formula, space group, experiment, theory, volume [Å³/atom]
Na2HgI4, P-42m, -, DFT (PBEsol), 42
shandite-type Ni3Sn2S2, R-3m, volume = 16.19 Å³/atom (diffraction), DFT (PBEsol), 16